First-principles data

Compound	Symmetry	Theory	Remark	Result	measured
F8RuSn	P4/mmm, #123	r2SCAN	-	formation enthalpy -2.24 eV per atom	-
F6SbTl	C2, #5	r2SCAN	-	calculated band-gap energy 4.78 eV	-
AsI2SbTe2	Cm, #8	HSE06	-	calculated min. direct gap 1.40 eV	-
BaBeHP	P3m1, #156	r2SCAN	-	calculated band-gap energy 1.74 eV	-
Cu3F12K4Mn	P42/mmc, #131	r2SCAN	the magnetic order is undecided	max. atomic moment 3.98 μB; saturation magnetization 0.13 T; energy of the lowest non-ferromagnetic order relative to the ferromagnetic state -74 meV per magnetic atom	-
Ga4Hf5Pb	P4/m, #83	r2SCAN	-	G 69 GPa; Young's modulus E 174 GPa	-
STl	R3m, #160	r2SCAN	-	formation enthalpy -0.31 eV per atom	STl (I4/mcm): formation enthalpy -52.72 kJ/mol (298 K)
spinel ZnGa2O4	Fd-3m	PBE	-	formation enthalpy -1.75 eV per atom	-
LaBi	Fm-3m	r2SCAN+rVV10	-	theoretical density 7.94 g/cm³; energy relative to competing phases -253 meV atom⁻¹; cohesion energy 4.69 eV per atom; electronic density of states at the Fermi level N(E_F) 0.08 per eV per atom	-
CaSO4·2H2O	C2/c, #15	r2SCAN	-	theoretical density 2.34 g/cm³; energy relative to competing phases 3 meV atom⁻¹; cohesion energy 4.33 eV per atom	density 2.31 g/cm³ (gypsum, from specific gravity)
GeLi4O5	P21, #4	HSE06	-	calculated band-gap energy 4.48 eV	-
Li2O3Tc	R-3c, #167	r2SCAN	-	theoretical density 5.11 g/cm³; cohesion energy 4.94 eV per atom	-
Cl4MnNa2	Fd-3m, #227	PBE	-	net spin moment 0.00 μ_B/atom	-
BiCs2Cu	Cmcm, #63	r2SCAN+rVV10	-	volume 40.8 Å³/atom	-
Cs3Pb3SrTl	Cmc21, #36	r2SCAN	-	volume 48.1 Å³/atom	-
SrY2Se4	P2/m	HSEsol	-	calculated band-gap energy 1.93 eV	-
TlVCl3	Pnma	r2SCAN+U	-	formation enthalpy -1.46 eV per atom	-
InO4Tc	I41/a, #88	DD-r2SCANH with spin-orbit coupling	-	E_g^dir − E_g (DD-r2SCANH) 0.14 eV	-
AgBaLaTe3	Cmcm, #63	r2SCAN+rVV10	-	net spin moment 0.00 μ_B/atom	-
RhTl	P63/mmc, #194	r2SCAN	-	max. atomic moment 0.52 μB; saturation magnetization 0.14 T; magnitude of the spin polarization at the Fermi level 24 %; energy of the lowest non-ferromagnetic order relative to the ferromagnetic state 3 meV per magnetic atom	-
As2Lu3S2Tl	R-3m, #166	HSE06	-	calculated min. direct gap 1.92 eV	-
CsTe2Ti	C2/c, #15	r2SCAN	-	theoretical density 4.23 g/cm³; energy relative to competing phases -26 meV atom⁻¹; cohesion energy 3.59 eV per atom	-
GeI2	R-3m, #166	r2SCAN+D4	-	formation enthalpy -0.30 eV per atom	GeI2 (P-3m1): formation enthalpy -77.83 kJ/mol, or -0.2689 eV/atom (powder, 298 K, solution calorimetry)
ClFeO	Pmmn, #59	r2SCAN+U	-	max. atomic moment 3.90 μB; saturation magnetization 0.00 T; energy of the lowest non-ferromagnetic order relative to the ferromagnetic state -108 meV per magnetic atom	-
Ti3Co4Ge2Si	P3m1	r2SCAN	-	energy relative to competing phases 55 meV atom⁻¹	-
AcGa2LaO6	R32, #155	r2SCAN	-	formation enthalpy -2.96 eV per atom	-
GeO2	I-4m2, #119	a calculation of effective masses (r2SCAN on HSE06's structure, without spin-orbit coupling)	-	minimum directional electron effective mass 0.52 m0; heaviest principal electron mass 0.53 m0; electron effective mass for density of states calculations 0.52 m0; splitting between the lowest and next conduction bands at the conduction band minimum 3.29 eV; minimum CB to CB+1 separation ΔE_min around the CBM 3.00 eV; average effective mass of holes 20.18 m0	-
AlP5Si2	Cm, #8	r2SCAN	-	calculated band-gap energy 0.00 eV	-
AgBeF5	P4/n, #85	r2SCAN	-	calculated band-gap energy 1.04 eV	-
(H3O)YF4	Cc	PBE	-	theoretical density 3.15 g/cm³; energy relative to competing phases 31 meV atom⁻¹; cohesion energy 4.61 eV per atom	-
AgHgO4V	Fdd2, #43	r2SCAN+U	-	theoretical density 6.90 g/cm³; energy relative to competing phases 5 meV atom⁻¹	-
F8GePd	C2, #5	r2SCAN	-	electronic part of the relative permittivity (ε_el) 2.90; frequency of the lowest-lying optic mode at the zone centre 64 cm^-1; max. Gamma-point phonon frequency (incl. LO/TO splitting) 765 cm^-1	-